We ran r2SCAN meta-GGA on Rb5CuO2Te (P4/mmm, #123) and found that its elastic constant C33 is 43.14 GPa, its elastic constant C44 is 6.44 GPa, its Poisson's ratio (Hill average) is 0.314, its longitudinal speed of sound in a polycrystal is 3.093 km/s, its transverse speed of sound in a polycrystal is 1.610 km/s and its elastic Debye temperature is 167.3 K.
We ran DFT (PBEsol) on TiPd3 (Pmmn, #59) and found that its volume is 15 Å³/atom. In the lab, TiPd3 (Pm-3m) shows a volume of 13.94 Å³/atom (diffraction).
We ran DFT (PBEsol) on Mn6PtAl (Pm-3, #200) and found that its net magnetic moment is 0.4 μB/atom.
When C10H10Ru (Pnma) (+3% shear strain between [100] and [001]) is calculated with TASK (remark: doubtful), the hole mass (harmonic mean over directions) is 6.532 m_e.